Simulation summary

compound; symmetry; lab value; functional; remark; result
NaCl-type BrRb; -; BrRb (Fm-3m): highest zone-centre phonon = 88 cm⁻¹ (film, far-infrared transmission); vdW-DF2; without LO-TO splitting; highest zone-center phonon 90 cm⁻¹
MoO₄Zn; P-1; -; r²SCAN+D3; D3 may have made this false; electronic permittivity 3.58
pyrite-type NiS2; Pa-3; volume = 15.33 Å³/atom (diffraction); DFT-PBE; -; volume 14.9 Å³ per atom
Cl₄Cs₂Cu; Pnma; -; SCAN; -; formation energy -1.68 eV per atom